Calculated properties

GeSb2Te4 (GST124) (No. 166)
functional: rev-vdW-DF2
volume: 31.2 Å3/atom

Ca2RuO4 (dicalcium ruthenate) (No. 64)
functional: r²SCAN
a-axis lattice constant: 12.52 Å
lattice parameter b: 5.287 Å
cell parameter along the c axis: 5.289 Å
calculated density: 4.654 g/cm^3
mean nearest-neighbour distance: 2.069 Å

Si5Ge3 (P-43m), at 1.5 GPa
functional: HSE06
calculated direct band gap: 1.012 eV

B3PSb2 (No. 156), +2% biaxial strain in (0001), no Poisson relaxation
functional: r²SCAN
CBM effective mass: 0.36 m₀

SiO2 (silica) (No. 15), (010) plane strained biaxially by -1.6%
functional: PBE
CBM effective mass: 0.53 m₀
expt.: SiO2 (amorphous): electron mass 0.5 m_e (film, tunnelling effective mass, thermally grown thin oxide, Fowler-Nordheim tunnelling)

ordered W0.5Mo0.5 (No. 65), +1.5% uniaxial strain parallel to [001]
functional: EAM (force field)
strain-induced change in total energy: 4.013 meV/atom
tension-positive uniaxial stress: 5.425 GPa

Cu2O (Pn-3m)
functional: PBE+U
volume: 13.6 Å3/atom
expt.: volume 12.97 Å³/atom (diffraction)

orthorhombic PtSi (Pnma), at 12 GPa
functional: PBEsol
a-axis lattice constant: 5.482 Å
lattice parameter b: 3.537 Å
cell parameter along the c axis: 5.823 Å
calculated density: 13.13 g/cm^3
mean nearest-neighbour distance: 2.404 Å
minimum distance from Si to its nearest neighbors: 2.404 Å
expt.: PtSi (MnP type, Pnma) at ambient pressure: density 12.394 g/cm³ (X-ray density); PtSi (Pnma): a = 5.577 Å (diffraction, on the paper's own axes)

monoclinic InGaO3 (C2/m), +3% biaxial strain in the (010) plane
functional: PET-OMat-S (machine-learned potential)
volume: 13.4 Å3/atom
expt.: unstrained InGaO3 (P63/mmc): volume 11.42 Å³/atom (diffraction)

wurtzite Si0.5Ge0.5 (No. 186), -1.2% uniaxial strain parallel to [11-20]
functional: WC
calculated E_g: 0.23 eV
expt.: Si0.5Ge0.5 (alloy, amorphous): optical gap 1.43 eV (film, hydrogenated a-Si,Ge:H, about 50 at.% Ge, magnetron sputtered, Tauc plot)

SrTaNO2 (No. 26)
functional: PBE
remark: doubtful: it includes the strain energy of another functional's geometry
formation energy per atom: -2.40 eV atom⁻¹

Ca2ScTaO6 (No. 123)
functional: HSEsol
calculated direct band gap: 3.416 eV

La3Al (Pm-3m)
functional: PBEsol
formation energy per atom: -0.20 eV atom⁻¹

ordered W0.75Mo0.25S0.5Se1.5 (No. 6), +3% [010] uniaxial strain, lateral dimensions fixed
functional: PET-MAD-S 1.6+D3(BJ) (machine-learned potential)
strain-induced change in total energy: 11.17 meV/atom
tension-positive uniaxial stress: 5.683 GPa

AlB3N2As2 (No. 25)
functional: rev-vdW-DF2
volume: 13.6 Å3/atom

ScAg2 (No. 139)
functional: PW91
lowest optical-branch frequency at the BZ center (negative for an imaginary mode): 126.8 1/cm